Computed values

InGa3BP5 [R3m]
functional: HSE06
lattice constant a: 3.794 Å
lattice constant c: 47.04 Å
density: 4.159 g/cm³
mean distance to the nearest neighbour: 2.265 Å
shortest distance from P to its first shell of neighbours: 1.954 Å
longest distance from P to its first shell of neighbours: 2.527 Å

trigonal MgCu7S5Se3 [P3m1, trigonal], +1% biaxial strain parallel to (0001)
functional: r2SCAN
lattice constant a: 3.778 Å
lattice constant c: 24.69 Å
density: 4.715 g/cm³
mean distance to the nearest neighbour: 2.278 Å
shortest distance from Se to its first shell of neighbours: 2.354 Å
longest distance from Se to its first shell of neighbours: 2.484 Å

Sr2Fe3O5 [Cmmm], no spin
functional: r2SCAN
lattice constant a: 3.745 Å
lattice constant b: 18.87 Å
lattice constant c: 3.626 Å
density: 5.481 g/cm³
mean distance to the nearest neighbour: 2.007 Å

triclinic C6H6N4O2 [P-1, triclinic], at 4 GPa
functional: HSE06+D3
lattice constant a: 4.824 Å
lattice constant b: 6.770 Å
lattice constant c: 9.466 Å
density: 1.924 g/cm³
mean distance to the nearest neighbour: 1.150 Å
shortest distance from N to its first shell of neighbours: 1.011 Å
measured: C6H6N4O2 (P-1): a = 5.025, b = 7.098, c = 10.12 Å (single crystal, 153 K, single-crystal diffraction, on the paper's own axes)

monoclinic BaSr2Ag3O6 [C2/m, monoclinic]
functional: r2SCAN
lattice constant a: 9.186 Å
lattice constant b: 5.976 Å
lattice constant c: 6.887 Å
density: 6.546 g/cm³
mean distance to the nearest neighbour: 2.249 Å
β of the conventional cell: 100.7 °

trigonal TlGaSTe [P3m1, trigonal], +3% biaxial strain parallel to (0001)
functional: r²SCAN+D3(BJ)
lattice constant a: 4.120 Å
lattice constant c: 16.27 Å
density: 6.025 g/cm³
mean distance to the nearest neighbour: 2.628 Å
shortest distance from Tl to its first shell of neighbours: 2.612 Å
longest distance from Tl to its first shell of neighbours: 2.853 Å

PbZnTe2 [I-42d]
functional: r2SCAN
lattice constant a: 6.965 Å
lattice constant c: 12.08 Å
density: 5.980 g/cm³
mean distance to the nearest neighbour: 2.783 Å

Mg2HfZrRh2Ga2 [P-4m2], P-4m2 order with 33% unlike pairs
functional: r2SCAN
lattice constant a: 4.684 Å
lattice constant c: 6.442 Å
density: 7.795 g/cm³
mean distance to the nearest neighbour: 2.747 Å

orthorhombic Ga2SbAs [Cmmm, orthorhombic]
functional: r2SCAN
lattice constant a: 9.969 Å
lattice constant b: 10.44 Å
lattice constant c: 4.175 Å
density: 5.139 g/cm³
mean distance to the nearest neighbour: 2.513 Å

trigonal TaSn3S2Se6 [P3m1, trigonal], at 1.5 GPa
functional: r²SCAN+D3(BJ)
lattice constant a: 3.685 Å
lattice constant c: 23.89 Å
density: 6.353 g/cm³
mean distance to the nearest neighbour: 2.626 Å
shortest distance from Sn to its first shell of neighbours: 2.578 Å
longest distance from Sn to its first shell of neighbours: 2.671 Å

orthorhombic TiNiGeSi [Pmn21, orthorhombic]
functional: r2SCAN
lattice constant a: 3.824 Å
lattice constant b: 5.639 Å
lattice constant c: 5.050 Å
density: 6.321 g/cm³
mean distance to the nearest neighbour: 2.415 Å

monoclinic Ag2HfSe3 [C2/m, monoclinic], at 1 GPa
functional: r2SCAN
lattice constant a: 19.89 Å
lattice constant b: 3.908 Å
lattice constant c: 7.169 Å
density: 7.525 g/cm³
mean distance to the nearest neighbour: 2.583 Å
shortest distance from Hf to its first shell of neighbours: 2.538 Å